| Compound | Symmetry | Method | Calculated VBM–CBM gap [eV] | measured |
|---|---|---|---|---|
| SrAlSiH | P3m1 | optB88-vdW | 0.7 | optical gap = 0.63 eV (at an unstated temperature, by optical absorption) |